First-principles data

PET-MAD-S 1.6 (machine-learned potential) gives the neutral V(Ti) defect (site 1 of 2) in ZrTi4N5 in C2/m (30-atom host supercell, chemical potentials taken from the elemental phases) a defect formation energy of 3.1 eV.

PET-OMAD-S (machine-learned potential) predicts that a β-tin(110) slab in I41/amd (12.6 Å slab) has a γ_surf of 0.6 J m-2. Measurements on Sn (I41/amd) find a mean surface energy of 0.68 J/m² (solid at melting point).

DFT-PBE predicts that Bi2Sb2Se3Te3 in Cm has an E_form of -0.2 eV per atom.

PET-OMAD-S (machine-learned potential) gives the (010) surface of gamma-Y2Si2O7 in P21/c (16.2 Å film) a γ_surf of 1.1 J m-2.

GLLB-SC gives a two-dimensional (2D) nanosheet of In2SeS in P3m1 (number of layers: 4) a calculated band-gap energy of 1.6 eV.

EAM (force field) predicts that Fe3Co4 in I4mm has a stiffness matrix element C44 of 130.2 GPa and a VRH Poisson's ratio of 0.342.

PBE0@PBE gives a ZB indium phosphide(110) slab (6.3 Å slab) an EA of 4.0 eV. Measurements on it find an electron affinity of 4.4 eV ((110) face, derived from the photoelectric threshold).

r²SCAN+D3(BJ) gives In4GaSb3As2 in Cm (remark: doubtful: it includes the strain energy of another functional's geometry) an E_mix (ref. In4GaSb5 and In4GaAs5, both Imm2) of 11.35 meV atom⁻¹.

r²SCAN+D3(BJ) gives NbWSe4 in P-6m2 a mean density of states in a window of roughly ±0.4 eV centred on EF of 0.395 states/eV per atom.

DFT-PBE predicts that the Si(Sn) defect in ilmenite magnesium metastannate (1 of 8 replaced) (remark: doubtful: it includes the strain energy of another functional's geometry) has a ΔE_sub of -2.9 eV.

DFT-PBE gives SrCaTi2O6 in I-42m a ⟨ε∞⟩ of 6.228, a static refractive index n(0) averaged over directions of 2.496 and a Δn (ne − no) of 0.012.

DFT (LDA) gives LiBeAs in P4/nmm (remark: doubtful: it includes the strain energy of another functional's geometry) an E_form of -0.5 eV per atom.

DFT (LDA) predicts that a Cs4RhCuC4(11-20) slab in P-3m1 (11.2 Å slab) has a VBM depth below vacuum of 1.9 eV.

DFT-PBEsol predicts that the (100) face of rubidium trisulfide (Rb2S3) in Cmc21 (3.7 Å slab) has an EA of 2.8 eV.

DFT-PBEsol gives the (11-20) surface of 9R Li in R-3m (7.7 Å film) a work function of 2.9 eV. When Li (Im-3m) is measured, the work function is 2.9 eV.

DFT-PBE predicts that MgCdSe2 in P3m1 has a calculated band-gap energy of 1.3 eV.